Calculated properties

Within r²SCAN, Sn<sub>7</sub>Ge<sub>5</sub> [Cm] is found to have a density of states within about 0.4 eV of the Fermi level of 0.370 states/eV per atom.
Within rev-vdW-DF2, AsFI2 [Cm] is found to have a mean electron mass of 0.33 m_e.
Within AM05, Pb<sub>3</sub>MgSe<sub>4</sub> [R-3m] (-1.5% uniaxial strain along [1-100]) is found to have a calculated smallest direct gap of 0.570 eV.
Pb<sub>3</sub>Cl<sub>2</sub>Br<sub>4</sub> [P-3m1] was studied in r²SCAN+rVV10, where its onset of strong absorption (10 per μm) equals 3.977 eV, its reflectance at 589 nm equals 15.85 %, its refractive index at 589 nm equals 2.323, its extinction coefficient at 589 nm equals 0.000, its refractive index at 193 nm equals 1.458 and its extinction coefficient at 193 nm equals 2.221.
TiRh3 [Pm-3m] (+2.4% biaxial strain in the (110) plane) was studied in PBEsol, where its volume equals 14.2 Å³/atom. Experiment gives unstrained TiRh3 (Pm-3m) a volume of 13.96 Å³/atom (diffraction).
V<sub>8</sub>Zn [I4/mmm] (-0.5% uniaxial strain along [100]) was studied in PET-OMat-S (machine-learned potential), where its volume equals 13.6 Å³/atom.
Within PBEsol, cesium hexafluorostannate [Fm-3m] is found to have a mean electronic relative permittivity of 2.134, a long-wavelength refractive index (mean over directions) of 1.461 and a birefringence (extraordinary less ordinary index) of 0.000.
ScRuC<sub>2</sub> [P4/nmm] was studied in PBEsol, where its energy of formation equals -0.12 eV/atom.
Cu<sub>4</sub>Al<sub>2</sub>InBS<sub>8</sub> [C2] (+0.5% biaxial strain in the (001) plane) was studied in r²SCAN, where its mean electron mass equals 0.24 m_e.
Sc<sub>3</sub>Co<sub>2</sub>Ga [P4/mmm] (no spin) was studied in WC (remark: doubtful: it includes the strain energy of another functional's geometry), where its energy relative to the ferromagnetic start equals 5.99 meV per Co atom.
Within LDA, Al2SiO5 [Cmcm] is found to have a volume of 9.1 Å³/atom. In the lab, Al2SiO5 (P-1) shows a volume of 9.19 Å³/atom (diffraction).
Within PET-OMat-S (machine-learned potential), Zr<sub>6</sub>VSb<sub>2</sub> [P-62m] (remark: without LO-TO splitting) is found to have a top optical phonon of 255 cm-1.
Within HISS, lutetium polonide [P6<sub>3</sub>/mmc] (remark: without LO-TO splitting) is found to have a top optical phonon of 121 cm-1.
K2LiAlH6 [Fm-3m] was studied in DSH, where its onset of strong absorption (10 per μm) equals 7.157 eV, its reflectance at 589 nm equals 7.388 %, its refractive index at 589 nm equals 1.746, its extinction coefficient at 589 nm equals 0.000, its refractive index at 193 nm equals 2.293 and its extinction coefficient at 193 nm equals 0.019.
Within PBEsol, Fe<sub>2</sub>In<sub>3</sub> [P-3m1] is found to have a net moment of 0.86 μB/atom.
Within r²SCAN, MoNi3 [Pmmn] is found to have a density of states within about 0.2 eV of the Fermi level of 0.728 states/eV per atom.
Within vdW-DF-cx, Pt<sub>4</sub>Cd<sub>3</sub>Al [I4/mmm] is found to have an energy of formation of -0.48 eV/atom.
Within HSE06@PBE, Ca2Ge [Fm-3m] is found to have a calculated smallest direct gap of 1.174 eV.
Within HSE06, Pt<sub>3</sub>Ni<sub>4</sub>Cu [I4/mmm] (at 5 GPa) is found to have a net moment of 0.52 μB/atom.
Within PBEsol, TiGeO<sub>4</sub> [I-4m2] is found to have an energy of formation of -2.39 eV/atom.
In6S2Te7 [C2/m] was studied in HSE06, where its calculated band gap equals 0.00 eV.
Co<sub>2</sub>NiPd [P2<sub>1</sub>/m] was studied in PET-OMat-S (machine-learned potential), where its shear modulus (Hill average) equals 80.36 GPa, its Young's modulus (Hill average) equals 207.8 GPa, its Poisson's ratio (Hill average) equals 0.293, its longitudinal speed of sound in a polycrystal equals 5.317 km/s, its transverse speed of sound in a polycrystal equals 2.877 km/s and its elastic Debye temperature equals 416.4 K.
SnSi<sub>4</sub>O<sub>9</sub> [C2] was studied in r²SCAN+rVV10 (remark: doubtful), where its mean electron mass equals 1.41 m_e.
Within HSEsol, C<sub>2</sub>N<sub>4</sub>O<sub>4</sub>Te<sub>3</sub> [C2/c] (+1% uniaxial strain along [100]) is found to have a calculated band gap of 1.27 eV.
Within PBEsol, Ti<sub>2</sub>Al<sub>2</sub>WRu<sub>3</sub> [P4mm] is found to have a lowest optical phonon at the zone centre (negative if imaginary) of 83.53 cm⁻¹.
Within PBEsol+SOC, RbMnSb [P4/nmm] (on the lattice of RbMnBi) is found to have a density of states within about 0.2 eV of the Fermi level of 0.692 states/eV per atom, a largest spin moment on one atom of 3.869 μB and a largest orbital moment on one atom, in size of 0.051 μB. Measurements on unstrained RbMnSb (P4/nmm) find an ordered moment of 4.22 μB (powder, for Mn, 9.9 K, neutron diffraction).
Within PBEsol, SrMnSO<sub>6</sub> [P312] is found to have an elastic constant C33 of 165.3 GPa, an elastic constant C44 of 49.24 GPa, a largest spin moment on one atom of 2.446 μB, a Poisson's ratio (Hill average) of 0.291, a longitudinal speed of sound in a polycrystal of 7.018 km/s and a transverse speed of sound in a polycrystal of 3.809 km/s.
delafossite copper indium oxide (+3.38% shear strain between [0001] and [11-20]) was studied in HSE06 (remark: doubtful), where its hole mass (harmonic mean over directions) equals 2.337 m_e.
MnFeCo<sub>3</sub>Ni<sub>2</sub>Pd [C2/m] was studied in PBEsol, where its energy of formation equals 0.04 eV/atom.
Within r²SCAN, CsMg2Hg2As3 [Pmmm] is found to have a mean electron mass of 0.07 m_e.
Cu8Ru [I4/mmm] was studied in r²SCAN, where its energy of formation equals 0.13 eV/atom.
Cd3ZnS2Te2 [Pmm2] was studied in r²SCAN, where its energy of formation equals -0.65 eV/atom.